Task: estimate the PBEsol result for HfZrTa2O8 in I-4.
Answer: theoretical energy band gap 0.00 eV

Q: What does WC give for ordered Sn0.375Ge0.625 in P-43m?
A: The theoretical energy band gap is 0.00 eV.

Q: What does HSE06 give for alpha-tin monosulfide in Pnma?
A: The theoretical energy band gap is 1.51 eV.
As measured, it has a band gap of 1.09 eV (orthorhombic (GeS-type, Pnma), single crystal, 300 K, optical absorption).

Q: What does LDA give for a (001)-oriented baddeleyite-type titanium dioxide surface (film thickness 10.0 Å)?
A: The theoretical energy band gap is 2.60 eV.
As measured, bulk TiO2 (phase not stated) has a band gap of 3.2 eV.

Task: estimate the PBE0@PBE result for WMoSeTe3 in Pm.
Answer: theoretical energy band gap 1.85 eV

Q: What does LDA give for Al3Nb3N8 in P-6?
A: The theoretical energy band gap is 0.44 eV.

Task: estimate the HSE06 result for a (11-20) slab of MgGeN2 (magnesium germanium nitride) in P3m1 (film thickness 8.0 Å).
Answer: theoretical energy band gap 1.97 eV
Measurements on MgGeN2 (Pna21) find a band gap of 4.28 eV (film, optical transmittance).

Q: What does PBE give for CaZrNP in R3m?
A: The theoretical energy band gap is 0.00 eV.